When trigonal Co2Mn [P-3m1] is calculated with PBEsol, the formation energy per atom is 0.05 eV atom⁻¹. Measurements on PtSn (P63/mmc) find a volume of 19.91 Å³/atom (diffraction). When niggliite (PtSn) is calculated with PET-MAD-S 1.6 (machine-learned potential), the volume is 20.3 A^3/atom. Experimentally, unstrained NNb (hexagonal) has a density of 8.43 g/cm³. Experimentally, unstrained NNb (δ', anti-NiAs type, P63/mmc) has a = 2.967, c = 5.547 Å. We ran PBEsol on anti-NiAs-type NNb (+2.4% uniaxial strain along [0001]) and found that its unit-cell edge length a is 2.943 Å, its cell parameter along the c axis is 5.636 Å, its theoretical density is 8.399 g/cm^3, its mean NN distance is 2.207 Å, its minimum first-shell distance around N is 2.207 Å and its distance from N to its farthest first-shell neighbor is 2.207 Å. We ran AM05 on monoclinic GeSi2 [Cm] (at 6 GPa) (remark: doubtful) and found that its electron effective mass is 0.28 m₀. We ran PBEsol on rhombohedral La4O9Y2 [R3] and found that its unit-cell edge length a is 6.620 Å, its cell parameter along the c axis is 17.88 Å, its theoretical density is 6.442 g/cm^3 and its mean NN distance is 2.326 Å. We ran MACE-MPA-0 (machine-learned potential) on Li2CdSiS4 [I-4] and found that its volume is 21.2 A^3/atom. When trigonal Al3Pt2 [P-3m1] is calculated with r2SCAN, the volume is 15.9 A^3/atom. We ran r2SCAN on orthorhombic GaIn3Se2Te2 [F222] (at 3 GPa) and found that its unit-cell edge length a is 6.909 Å, its unit-cell edge length b is 11.10 Å, its cell parameter along the c axis is 11.31 Å, its theoretical density is 6.334 g/cm^3, its mean NN distance is 2.843 Å and its minimum first-shell distance around Ga is 3.341 Å. When hexagonal GaZr [P-6m2] is calculated with PBE+SOC, the DOS within ~0.2 eV of EF is 1.220 states/eV per atom and the ⟨vF⟩ is 3.280 10⁵ m/s. When Sn2CGe [P-4m2] is calculated with PBE+D3(BJ), the calculated Eg is 0.00 eV. Experimentally, Au (Fm-3m) has a bulk modulus of 173 GPa. We ran r2SCAN on cubic Au [Fm-3m] and found that its compression modulus is 155 GPa. When orthorhombic Hg2Mg2SeTe3 [Fmm2] is calculated with PBEsol, the volume is 32.2 A^3/atom.